DFT results

Q: What does hybrid DFT (HSE06) give for NaGe₂N₃ [Cmc2₁]?
A: The V/N is 12.2 Å³/atom.

Experimentally, Ba2YTaO6 (Fm-3m) has a band gap of 4.6 eV (powder, diffuse reflectance).
Q: What does hybrid DFT (HSE06) give for Ba₂YTaO₆ [Fm3̄m]?
A: The computed minimum vertical gap between the valence and conduction bands is 5.00 eV.

Q: What does r2SCAN+rVV10 give for AgCu2VTe4 [P-42m]?
A: The εs is 10.8.

Measurements on Li2Te (Fm-3m) find a density of 3.39 g/cm³ (fluorite, X-ray).
Q: What does hybrid DFT (HSE06) give for antifluorite Li₂Te?
A: The computed minimum vertical gap between the valence and conduction bands is 4.04 eV, the volumetric mass density is 3.45 g/cm3 and the energy above the convex hull of competing phases is -241 meV/atom.

Q: What does DFT (r2SCAN) give for PuNi3-type YIr₃?
A: The V/N is 17.5 Å³/atom.

Q: What does DFT (r2SCAN) give for CuSCN [P63mc]?
A: The ε∞ is 4.59, the lowest zone-center optical phonon frequency is 26 cm^-1 and the frequency of the highest optical mode at the Γ point (LO–TO splitting included) is 2207 cm^-1.

Task: estimate the DFT (r2SCAN) result for LuPt₂Zn [Fm3̄m].
Answer: net magnetization 0.00 μB/atom

Q: What does DFT (r2SCAN) give for PtAlP [F4̄3m]?
A: The V/N is 16.4 Å³/atom.

Q: What does r2SCAN+rVV10 give for K2Mg2Si2O7 [P-31m]?
A: The V/N is 11.2 Å³/atom.

Q: What does r2SCAN+rVV10 give for NaB₂N₂ [Pmc2₁]?
A: The net magnetization is 0.00 μB/atom.

Task: estimate the the Bethe-Salpeter equation (on r2SCAN's bands) result for K₂NiS₂ [Cmc2₁].
Answer: Eb^BSE (lowest singlet exciton) 0.897 eV, offset above S1 of the lowest singlet exciton that is not optically dark 660 meV and singlet–triplet energy gap ΔEST 670.2 meV

Q: What does the Hubbard-I limit (on PBEsol, with multiplets scaled to measurement) give for EuCN₂ [Pnma]?
A: The valence of the f ion in the Hubbard-I limit is 2.

Q: What does DFT (PBE) give for RhAsO [P2₁3]?
A: The volumetric mass density is 7.84 g/cm3, the energy above the convex hull of competing phases is 40 meV/atom and the cohesive energy of the solid is 4.72 eV per atom.

Task: estimate the DFT (PBEsol) result for CuZr₃Te₆ [P2₁/m].
Answer: computed E_gap 0.00 eV

Q: What does anisotropic Eliashberg theory in PBEsol give for CaTi₄N₅ [R3̄m]?
A: The Tc obtained by solving the anisotropic Eliashberg equations is 8.0 K.

Task: estimate the r2SCAN+rVV10 result for Na₄In₂PbSn [Pmmm].
Answer: V/N 25.9 Å³/atom

Q: What does r2SCAN+rVV10 give for 1H-CaAlSi [P-6m2]?
A: The enthalpy of formation is -0.45 eV per atom.

Q: What does DFT (r2SCAN) give for ordered Cs₀.₅Rb₀.₅N₃ [P4/m]?
A: The enthalpy of formation is -0.18 eV per atom.

Task: estimate the r2SCAN+rVV10 with independent particles and HSE06's gap, at 589 nm result for In₂HfBr₆ [P3̄].
Answer: birefringence at 589 nm (if below the direct band gap) 0.109 and refractive index at 589 nm (for photon energies below the direct gap) 2.31

In the lab, KCaCl3 (orthorhombic, Pnma) shows a formation enthalpy of -1244.3 kJ/mol (298 K).
Task: estimate the r2SCAN+rVV10 result for cubic KCaCl₃.
Answer: enthalpy of formation -2.57 eV per atom

Task: estimate the r2SCAN+rVV10 result for HfTaC₂ [P4/nmm].
Answer: transport spin polarization (negative if minority spins dominate) 0.0 %, rms electron velocity at the Fermi level 8.02 10⁵ m/s, lowest intraband plasma frequency over all polarization directions 4.59 eV, resistivity × mean free path (ρλ) 13.1 10⁻¹⁶ Ω m², ρλ along the best axis 11.4 10⁻¹⁶ Ω m² and resistivity scaling figure of merit ρ0 × λ (worst axis) 18.7 10⁻¹⁶ Ω m²

Q: What does r2SCAN, of the electrons alone, at long wavelengths give for BiSbS₃ [R3m]?
A: The n is 3.490 and the linear birefringence is 1.227.

In experiments on BiCl3 (phase not stated), the formation enthalpy is -379 kJ/mol (298 K).
Q: What does r2SCAN+D4 give for BiCl₃ [P6₃22]?
A: The enthalpy of formation is -1.19 eV per atom.

Task: estimate the hybrid DFT (HSE06) result for Rb3LuP2 [Ibam].
Answer: computed E_gap 1.46 eV